First-principles data

Task: estimate the HISS result for trigonal intermetallic Ru2Ni [P-3m1] (ε_biax = +2.4% in the (0001) plane, all other strains zero).
Answer: theoretical band gap E_g 0.00 eV

Task: estimate the HSE result for PtCd3 [P4/mmm] (on the lattice of PtAu3).
Answer: theoretical band gap E_g 0.00 eV

Q: What does HSEsol+SOC give for Au3Ga3S3Te2Se [P31m]?
A: The theoretical band gap E_g is 0.00 eV.

Q: What does HSE give for NaAlSbH [P63mc]?
A: The theoretical band gap E_g is 2.19 eV.

Task: estimate the SCAN result for trigonal YScInN3 (yttrium scandium indium nitride) [P3m1] (-3% equibiaxial strain in (0001)).
Answer: theoretical band gap E_g 1.27 eV

Task: estimate the r²SCAN result for monoclinic ordered Mg0.25Hg0.75S [C2/m].
Answer: theoretical band gap E_g 0.85 eV

Task: estimate the HSE result for trigonal HfPbS3Te [P3m1].
Answer: theoretical band gap E_g 0.00 eV

Task: estimate the HISS result for Heusler MnCo2Ge.
Answer: theoretical band gap E_g 0.00 eV
Measurements on MnCo2Ge (Fm-3m) find a band gap of 0 eV (L21 Heusler, metallic, no gap).